DFT results

- Cd2ZnS3 in P3m1, Ga substituting for Zn, 1 in 4: LDA theoretical widest band gap in the vicinity of the Fermi level 0.708 eV, theoretical E_LUMO − E_HOMO 0.000 eV
- CNTiZr in P4/mmm, (110) slab, 4.5 Å film: PBEsol near-Fermi-level density of states (DOS, window half-width ≈ 0.2 eV) 0.350 states/eV per atom
- CoGePtSi in Pmn21, (100) slab, 3.5 Å film: PW91 near-Fermi-level density of states (DOS, window half-width ≈ 0.2 eV) 0.624 states/eV per atom
- rock-salt PbSe in Fm-3m, (110) surface, 19.8 Å film: LDA (remark: doubtful: it includes the strain energy of another functional's geometry) surface energy σ 0.5 J m-2
- Ru3Co2NiAl6 in P-3m1, (10-10) surface, 3.6 Å film: SevenNet-0 (machine-learned potential) surface energy σ 2.4 J m-2
- MoNbSe8W2 in Pmm2, substitutional sulfur impurity at the selenium site (S_Se) (site 1 of 4), 1 in 16: r2SCAN+D3(BJ) near-Fermi-level density of states (DOS, window half-width ≈ 0.4 eV) 0.258 states/eV per atom
- Al5As2GaN4 in P3m1, substitutional oxygen impurity at the nitrogen site (O_N) (site 1 of 4), 1 in 16: PBE (remark: doubtful) substitutional energy -0.9 eV
- Ni5Pd in P2/m, (001) slab, 18.3 Å film: PBEsol near-Fermi-level density of states (DOS, window half-width ≈ 0.2 eV) 1.727 states/eV per atom, spin polarization near EF -79.78 %, largest atomic spin magnetic moment 0.755 Bohr magnetons
- AsCrP in C2/m, (100) slab, 14.6 Å film: PBEsol (remark: doubtful) electron work function 4.6 eV
- C2Hf2NTi in I4mm, neutral nitrogen-site vacancy (V_N), 30-atom cell: RPBE near-Fermi-level density of states (DOS, window half-width ≈ 0.4 eV) 0.230 states/eV per atom
- C2NbTa in R-3m, (11-20) slab, 7.9 Å film: PET-OMat-S (machine-learned potential) surface energy σ 2.8 J m-2
- C54 titanium digermanide in Fddd, (100) slab, 4.9 Å film: PBE electron work function 4.5 eV
- InAs, (110) film, about 11 Å thick: PBEsol valence band maximum below the vacuum level 4.9 eV
- SiGe in Pmma, neutral Ge-on-Si antisite, under +3% of biaxial strain in the (010) plane ({110} on the underlying cubic axes), 32-atom cell, Si-rich: PBEsol formation enthalpy -0.1 eV
- Ti2PtNiSi2 in P21/m, (010) surface, 5.6 Å film: PBEsol near-Fermi-level density of states (DOS, window half-width ≈ 0.2 eV) 1.011 states/eV per atom
- GeTe4Zr in Cmc21, neutral zirconium-site vacancy (V_Zr), 36-atom cell, from the pure elements: PW91 (remark: doubtful: it includes the strain energy of another functional's geometry) formation enthalpy 4.6 eV
- PdPt3 in Pm-3m, (111) surface, 4.6 Å film: PBE nearest-neighbor distance averaged over all atoms 2.768 Å, slab thickness d between the centres of the outermost atoms 2.584 Å, separation of the closest pair of atoms 2.755 Å
- AgBrCl3Li3 in I4mm, (100) slab, 5.2 Å film: HSE03 theoretical smallest valence-to-conduction band gap at the same k-point 4.844 eV
- CoPd in P-3m1, (10-10) slab, 6.8 Å film: vdW-DF2 near-Fermi-level density of states (DOS, window half-width ≈ 0.2 eV) 1.042 states/eV per atom, spin polarization near EF -69.54 %, largest atomic spin magnetic moment 1.915 Bohr magnetons
- LaRu2Si2 in I4/mmm: PBE a 4.240 Å, cell parameter along the c axis 9.979 Å; vs lab value: a = 4.22, c = 9.951 Å (diffraction)
- BiClInP in R3m: PBE+D3(BJ) E_f -0.4 eV atom⁻¹
- HfTi2N3 in P-3m1, (10-10) surface, 10.7 Å film: PBE electron work function 4.1 eV
- TiNbMo2 in Imm2, (010) surface, 4.4 Å film: WC near-Fermi-level density of states (DOS, window half-width ≈ 0.2 eV) 1.289 states/eV per atom
- Al4Se3S in R3m, Ga substituting for Al (site 1 of 4), 1 in 16: PBE+D3(BJ) (remark: doubtful) cell parameter along the c axis 48.32 Å